Calculated properties

Within r2SCAN meta-GGA, CsSrBiBr6 [P312] is found to have an elastic constant C33 of 7.47 GPa, an elastic constant C44 of 4.73 GPa, a Voigt-Reuss-Hill Poisson ratio ν_VRH of 0.344, a speed of sound (longitudinal, polycrystalline) of 1.918 km/s, a S-wave velocity of the polycrystalline material of 0.936 km/s and a Debye temperature from elastic constants of 87.86 K. Within HSE06 hybrid DFT, W at the Mo position (site 1 of 2) in LaAgMo2O8 [I-4] (25% W-doped) is found to have a calculated widest DOS gap near the Fermi level E_F of 4.378 eV and a calculated ε(lowest unoccupied) − ε(highest occupied) of 4.378 eV. MgPbSSe(11-20) [P-6m2] (10.0 Å thick) was studied in SCAN+rVV10, where its ionization energy equals 5.38 eV. The (110) surface of BaSr4Ca [P4/mmm] (10.0 Å film) was studied in HSE06 hybrid DFT (remark: doubtful: the cells may differ in a second way, such as a distortion that only some of them made, so their differences needn't come from the stated change), where its work function equals 2.50 eV. Mn at the Mg position in wurtzite-derived Mg2PN3 (substituted fraction x = 1/16) was studied in TM, where its total spin magnetic moment of the cell equals 5 μB and its maximum site-projected spin moment equals 4.262 μB. Within AM05, Ni2B [Pnma] is found to have a density of states N(E) averaged over approximately E_F ± 0.4 eV of 0.595 states/eV per atom. Within SOGGA11, Zr2Au2In [P42/mnm] is found to have a calculated VBM–CBM gap of 0.00 eV. Within r2SCAN meta-GGA, NaCl-type ThN is found to have an average volume per atom of 17.3 Å3/atom. When ThN (Fm-3m) is measured, the volume is 17.07 Å³/atom (diffraction). Within r²SCAN+rVV10, a neutral H interstitial in FrNaH2 [P4/nmm] (32-atom supercell, elemental reference states) (remark: doubtful: the cell's symmetry or starting geometry may have kept it from a lower structure) is found to have an E_form of 2.16 eV. Within SCAN+rVV10, RbNiInCl6 [P312] is found to have a maximum site-projected spin moment of 1.621 μB. A neutral Zn-on-Te antisite (next to 3 Cd and 1 Zn) in Cd4Zn4S5Te3 [P3m1] (48-atom cell) was studied in r2SCAN meta-GGA, where its calculated widest DOS gap near the Fermi level E_F equals 0.674 eV and its calculated ε(lowest unoccupied) − ε(highest occupied) equals 0.674 eV. Sr2Ta2O7 [C2/m] was studied in MACE-MPA-0 (machine-learned potential), where its enthalpy of formation equals -3.18 eV atom⁻¹. Within optB88-vdW, Ca2Y4AlGaO2 [I4/mmm] is found to have a density of states N(E) averaged over approximately E_F ± 0.4 eV of 0.437 states/eV per atom. The (11-20) surface of Ba2N [R-3m] (7.9 Å film) was studied in DFT (PBEsol), where its mean NN distance equals 2.500 Å, its height difference between the highest and lowest nuclei in the film equals 6.363 Å and its shortest nearest-neighbor distance equals 2.485 Å. Within HSE06 hybrid DFT, Br at the O position in zircon-type BiVO4 (substituted fraction x = 1/24) is found to have a c-axis length of 6.523 Å, a ⟨d_NN⟩ at the dopant site of 2.344 Å and a lattice volume change on a per-atom basis of 7.869 %. Within HSE06 hybrid DFT, CuAg3Cd2Ge2Te8 [C2] is found to have a calculated VBM–CBM gap of 0.54 eV.